According to HSE, orthorhombic lithium metathiogermanate (Li2GeS3) [Imm2] has a computed band gap of 2.4 eV.
At the MS-B86bl level, cubic GaIn3As4 [Pm-3m] shows a computed band gap of 0.0 eV. When In0.75Ga0.25As (alloy, F-43m) is measured, the band gap is 0.57 eV (12 K, band-to-band photoluminescence peak).